Calculated properties

formula & space group & system & measured & theory & remark & result \\
\hline
Hf2NbSi8Ti5 & Pmm2 & - & - & optB88-vdW & doubtful: it includes the strain energy of another functional's geometry & formation energy -0.41 eV/atom \\
NbO8ScSi2 & I-4m2 & (110) biaxial strain, ε = -2.4% & - & LAK & - & mean electron effective mass 1.93 m_e \\
C5Ta4V & I4/mmm & uniaxially strained by +2% along [100] & - & DFT (PBE) & - & volume 11.0 Å³/atom \\
gallium nitride (GaN) & P63/mmc & - & GaN (F-43m): highest zone-centre phonon = 552 cm⁻¹ & DFT (PBE) & without LO-TO splitting & highest zone-center phonon frequency 576 cm-1 \\
BiTe3 & R3m & - & - & PBE+D3(BJ) & - & formation energy 0.02 eV/atom \\
Ge2N4Si & Pm & - & - & hybrid DFT (HSE06) & - & theoretical band gap 4.73 eV \\
Ni2GeSi & P21/m & +1% biaxial strain in the (001) plane & - & DFT (PBEsol) & - & volume 12.6 Å³/atom \\
C6Si5Sn & P3m1 & (0001) biaxial strain, ε = -1.5% & - & DFT (PBE) & - & lattice constant a 3.130 Å; lattice constant c 15.72 Å; density 4.123 g/cm³; mean distance to the nearest neighbour 1.901 Å; shortest distance from C to its first shell of neighbours 1.844 Å; longest distance from C to its first shell of neighbours 2.048 Å \\